Computed values

1. cubic Ba$_2$SnTiO$_6$ (#225), lattice fixed to that of Pb$_2$SnTiO$_6$: DFT (r2SCAN) calculated smallest direct gap 3.668 eV
2. trigonal Ba$_3$Mg$_2$Cu$_2$Bi$_4$ (#164), under biaxial strain of -1% in the (0001) plane: DFT (PBEsol) volume 30.8 Å³/atom
3. monoclinic WSbBi (#12): MACE-MPA-0 (machine-learned potential) (remark: doubtful: it includes the strain energy of another functional's geometry) energy of formation 0.22 eV/atom
4. Sc2FeTl4Sn2 (I4/mmm): TM (remark: doubtful: the cell isn't fully relaxed) density of states within about 0.2 eV of the Fermi level 0.510 states/eV per atom, spin polarisation near the Fermi level -1.01 %, largest spin moment on one atom 1.999 μB
5. hexagonal BaCdNH (#186): PET-MAD-S 1.6 (machine-learned potential) energy of formation -0.27 eV/atom
6. trigonal KGaBiH (#156): DFT (r2SCAN) (remark: doubtful: the gap is so narrow that the bands may be inverted) mean electron mass 0.02 m_e
7. tetragonal Ir$_2$HgGa (#123): RPA@r2SCAN energy relative to the Fm-3m order -137.3 meV/atom
8. monoclinic AuRhS$_2$ (#13): r2SCAN50 (remark: doubtful) calculated band gap 3.33 eV
9. CsScH₂P₂O₈ (P2₁/c, No. 14), uniaxial [100] strain of +3%: r2SCAN+D3(BJ) lowest optical phonon at the zone centre (negative if imaginary) 37.38 cm⁻¹, mean electronic relative permittivity 2.734, long-wavelength refractive index (mean over directions) 1.654
10. triclinic Ba$_4$TeSI$_2$ (#2): DFT (PBEsol) volume 38.4 Å³/atom
11. tetragonal Mg$_5$RhCu (#123): DFT (LDA) density of states within about 0.2 eV of the Fermi level 0.390 states/eV per atom
12. tetragonal LuIrSi$_3$ (#107): PBEsol+SOC density of states within about 0.2 eV of the Fermi level 0.267 states/eV per atom
13. monoclinic H$_4$MnO$_2$Cl$_2$ (#12), uniaxially strained by -1.5% along [001]: DFT (r2SCAN) (remark: not the ground state) lattice constant a 7.381 Å, lattice constant b 8.673 Å, lattice constant c 3.628 Å, density 2.340 g/cm³, mean distance to the nearest neighbour 1.379 Å, shortest distance from H to its first shell of neighbours 0.976 Å; vs observed: H4MnO2Cl2 (C2/m): a = 7.406, b = 8.803, c = 3.688 Å (298 K, X-ray powder diffraction, on the paper's own axes); unstrained H4MnO2Cl2 (C2/m): density 2.259 g/cm³ (298 K, X-ray diffraction)
14. monoclinic NaTi$_2$PbO$_6$ (#15): DFT (r2SCAN) lattice constant a 10.48 Å, lattice constant b 9.904 Å, lattice constant c 6.230 Å, density 4.658 g/cm³, mean distance to the nearest neighbour 1.910 Å, β of the conventional cell 111.5 °
15. orthorhombic Ir$_2$PtNi (#63): optB88-vdW (remark: doubtful: it includes the strain energy of another functional's geometry) energy of formation 0.10 eV/atom
16. monoclinic HfPt$_2$S$_6$ (#12): B3PW91 calculated band gap 2.11 eV
17. monoclinic Al$_4$N$_3$P (#8): WC (remark: doubtful: it includes the strain energy of another functional's geometry) energy of formation -1.00 eV/atom
18. triclinic Co$_6$PdPt$_3$Ni$_4$ (#1): EAM (force field) shear modulus (Hill average) 56.96 GPa, Young's modulus (Hill average) 155.7 GPa, Poisson's ratio (Hill average) 0.367, longitudinal speed of sound in a polycrystal 4.619 km/s, transverse speed of sound in a polycrystal 2.117 km/s, elastic Debye temperature 310.7 K
19. cubic Rb$_2$CuNiF$_6$ (#225): DFT (PBEsol) net moment 0.10 μB/atom
20. tetragonal LiAsO$_2$ (#129): DFT (LDA) (remark: doubtful: it includes the strain energy of another functional's geometry) energy of formation -1.57 eV/atom
21. orthorhombic Ag$_2$HgGeSe$_4$ (#31): MACE-MPA-0 (machine-learned potential) energy of formation -0.23 eV/atom
22. hexagonal Mg$_3$AlB$_8$ (#191): SG4 density of states within about 0.4 eV of the Fermi level 0.189 states/eV per atom, shear modulus (Hill average) 126.9 GPa, Young's modulus (Hill average) 303.1 GPa, elastic constant C11 490.0 GPa, elastic constant C12 66.69 GPa, elastic constant C13 26.45 GPa
23. monoclinic Rb$_2$SrZn$_2$S$_4$ (#12), lattice fixed to that of Cs$_2$SrZn$_2$S$_4$: RS-DDH calculated smallest direct gap 3.842 eV
24. monoclinic Ta$_2$Nb$_4$As$_3$Bi$_3$ (#8): DFT (PBEsol) density of states within about 0.4 eV of the Fermi level 0.413 states/eV per atom